MS2 predicts that rock-salt vanadium(III) nitride (#225) has a mean density of states in a window of roughly ±0.2 eV centred on EF of 0.759 states/eV per atom and a Fermi velocity averaged over the Fermi surface of 4.520 10⁵ m/s. MS2 predicts that AgCuSn (I4mm) has a calculated E_gap of 0.0 eV. HSE06@PBE predicts that MoSeTe (#187) has a calculated E_gap of 1.1 eV. SevenNet-l3i5 (machine-learned potential) predicts that BC2P (#25) (remark: doubtful: it relaxed to a cell whose proportions differ from the given one's by over 8%) has a Voigt–Reuss–Hill shear modulus of 156.5 GPa, an E_Hill of 376.3 GPa, a ν_VRH of 0.202, a Vickers hardness (empirical model) of 23.63 GPa, a polycrystalline longitudinal sound velocity of 11.39 km s⁻¹ and a transverse wave speed cT in a polycrystalline solid of 6.962 km s⁻¹. MACE-MPA-0 (machine-learned potential) gives ordered PbSe0.5Te0.5 (#99) (remark: without LO-TO splitting) a highest Γ-point phonon frequency of 100 cm-1. r2SCAN predicts that V3B4 (Immm) (-1% biaxial strain in the (010) plane) has a cell length a of 2.940 Å, a b-axis length of 3.046 Å, a unit-cell edge length c of 13.03 Å, a density of 5.580 g/cm³, a mean nearest-neighbor separation of 1.940 Å and a d_min(B–first shell) of 1.710 Å. As measured, V3B4 (Immm) has a = 2.982, b = 3.06, c = 13.225 Å (295 K, diffraction, on the paper's own axes). As measured, unstrained V3B4 (Immm) has a density of 5.427 g/cm³ (X-ray density). r²SCAN+D3(BJ) gives AuAgCd2 (#225) a stiffness matrix element C44 of 56.38 GPa and a ν_VRH of 0.413. PBEsol predicts that ordered Mg0.375Zn0.625O (#8) (-1% uniaxial strain along [100]) has an average electron effective mass of 0.22 m0.